PON9 (P21/c): theory against experiment

### Volume
| source | value | notes |
|---|---|---|
| HSE06+D3 | 14.29 Å³/atom | calculated |
| r2SCAN+rVV10 | 13.53 Å³/atom | calculated |
| expt. | 14.06 Å³/atom | 140 K, diffraction |